{"compound": "tetragonal V7Ga", "space_group": "No. 139", "method": "r2SCAN", "⟨V_Bader⟩(V) [Å3]": 13.1, "⟨V_Bader⟩(Ga) [Å3]": 17.8}
{"compound": "trigonal Y3GeTe2", "space_group": "No. 164", "method": "r²SCAN+rVV10", "formation energy per atom [eV atom⁻¹]": -1.49}
{"compound": "hexagonal Be (beryllium)", "space_group": "No. 194", "method": "r2SCAN", "average volume per atom [Å3/atom]": 7.9, "observed": "volume = 8.11 Å³/atom (diffraction)"}
{"compound": "rhombohedral Ag3Al4", "space_group": "No. 166", "method": "r2SCAN", "small-sphere absorption in water over the 400–700 nm range [μm²/μm³]": 7.2, "small-sphere absorption in water over the 700–1350 nm range [μm²/μm³]": 2.1}